Computed values

yttrium orthoniobate (YNbO4) [P-42_1m]; MACE-MPA-0 (machine-learned potential); average volume per atom 13.6 Å³/atom [experiment: YNbO4 (C2/c): volume = 12.36 Å³/atom (diffraction)]
TiTaW2Mo4 [P4/mmm], +2.25% biaxial strain in the (001) plane; vdW-DF2; theoretical band gap 0.00 eV
MoNbS4 [P-6m2]; PBE+D3(BJ); average volume per atom 18.0 Å³/atom
Hg2ZnCd3SSe5 [P3m1]; PET-OMAD-S (machine-learned potential); Hill shear modulus 14.98 GPa; Hill-averaged Young's modulus 41.05 GPa; C11 69.97 GPa; C12 44.79 GPa; C13 38.61 GPa; C33 94.18 GPa
Ti2TaNi2Al11 [P4mm]; EAM (force field); C44 39.35 GPa
Mn2Co4GeSb [R-3m], (0001) biaxial strain, ε = -1%; DFT-LDA; unit-cell parameter a 4.008 Å; c 20.08 Å; D_calc 9.629 g cm⁻³; avg. NN distance rNN 2.413 Å; min. Ge–1NN distance 2.404 Å; maximum first-shell bond length around germanium 2.441 Å
InAu7O4 [C2/m], +3% equibiaxial strain in (100), other strain components zero; TPSS (remark: doubtful); harmonic mean of the directional hole effective masses 0.300 m_0
2H delafossite copper(I) gallium oxide, +2% equibiaxial strain in (0001), other strain components zero; HSE06+D3(BJ)-ATM; theoretical min. direct gap 3.273 eV [experiment: CuGaO2 (Pna21): optical gap = 1.47 eV (at an unstated temperature, by diffuse reflectance, on a powder)]
Cu2AlSb [Pmn2_1], -1.5% [001] uniaxial strain; DFT (PBE); average DOS within approximately ±0.2 eV of the Fermi level 0.326 states/eV per atom; E_strain 1.304 meV per atom; axial stress under uniaxial loading (tensile positive) -1.677 GPa
AlB5As6 [Amm2]; GFN1-xTB (tight binding) (remark: without LO-TO splitting); highest-frequency Γ mode without LO–TO splitting 947 cm^-1
Ag3Cu4Al3 [P3m1], +4.5% biaxial strain in the (0001) plane; r2SCAN meta-GGA; unit-cell parameter a 2.927 Å; c 20.39 Å; D_calc 7.228 g cm⁻³; avg. NN distance rNN 2.600 Å; min. Ag–1NN distance 2.715 Å; maximum first-shell bond length around silver 2.927 Å
TiMoS4 [P2/m]; GFN1-xTB (tight binding) (remark: doubtful: it relaxed to a cell whose proportions differ from the given one's by over 8%); bulk modulus K 41 GPa
TaTiV2O8 [Cm]; r2SCAN+D3(BJ); largest local magnetic moment (spin contribution) 1.117 Bohr magnetons
Cu3GaN [Pm-3m]; DFT (PBEsol); average volume per atom 12.1 Å³/atom
In6Se7 [P2_1/m], -1% [100] uniaxial strain; DFT (PBE); E_strain 0.417 meV per atom; axial stress under uniaxial loading (tensile positive) -0.483 GPa
ordered Mg0.5Zn0.5Se0.25Te0.75 [Fmm2]; DFT (PBE); average volume per atom 30.8 Å³/atom
Mg3Sn [Pm-3m]; PET-OMat-S (machine-learned potential); Hill shear modulus 18.51 GPa; Hill-averaged Young's modulus 48.53 GPa; C11 64.59 GPa; C12 31.84 GPa; C44 20.09 GPa; Hill-averaged Poisson ratio 0.311
GeSc2Se2Te2, 2D sheet; DFT (PBE) (remark: doubtful); IP 5.90 eV
WS3 [Pm-3m]; DFT (PBE); C44 23.11 GPa
ZnCrNiO4 [Imma]; PBE+U; E_f -1.76 eV per atom
W3SnS6Se2 [Pm], +1% biaxial strain in the (001) plane; PBE+D3(BJ); maximum first-shell bond length around sulfur 2.590 Å; strain along the (001) plane normal -0.427 %
PtPd2Ni3Si3 [Pm], (001) biaxial strain, ε = +1%; optB88-vdW; average volume per atom 13.5 Å³/atom
4H-metallic silver [P6_3/mmc], applied [0001]–[11-20] shear of +4.5%; DFT (PBE); average Fermi velocity 13.07 10⁵ m/s; E_strain 2.083 meV per atom; τ 0.882 GPa
CuPt-ordered InP0.5As0.5; r2SCAN meta-GGA (remark: doubtful: it includes the strain energy of another functional's geometry); E_f -0.39 eV per atom
NbW3S7Se [Pm], +1.5% uniaxial strain along [010], other dimensions held; GFN1-xTB (tight binding); average DOS within approximately ±0.4 eV of the Fermi level 0.329 states/eV per atom; E_strain 2.109 meV per atom; axial stress under uniaxial loading (tensile positive) 2.431 GPa
Rb4Pd3Ni3S8 [C2], +2% equibiaxial strain in (001), other strain components zero; SevenNet-0 (machine-learned potential); E_strain 2.603 meV per atom; mean in-plane stress σ∥ (positive = tensile) 0.830 GPa
W4S3Se5 [P3m1]; PBE+D3(BJ); unit-cell parameter a 3.231 Å; c 25.06 Å; D_calc 8.985 g cm⁻³; avg. NN distance rNN 2.473 Å; min. Se–1NN distance 2.526 Å; maximum first-shell bond length around selenium 2.535 Å
TaWMoS6, 2D sheet, in-plane strain: +2.4%, biaxial; DFT (PBEsol) (remark: without LO-TO splitting); highest-frequency Γ mode without LO–TO splitting 405 cm^-1
ordered ReS0.5Se1.5 [P3m1]; DFT-LDA; average DOS within approximately ±0.2 eV of the Fermi level 0.716 states/eV per atom
ScGaO3 [P6_3/mmc]; DFT (PBE); electron band mass 0.36 m_0
indium monoantimonide (InSb) [Pmmn]; DFT (PBEsol); average DOS within approximately ±0.2 eV of the Fermi level 0.432 states/eV per atom; average Fermi velocity 10.03 10⁵ m/s
L21 TiAlRu2; DFT (PBE); average DOS within approximately ±0.2 eV of the Fermi level 0.906 states/eV per atom; average Fermi velocity 3.279 10⁵ m/s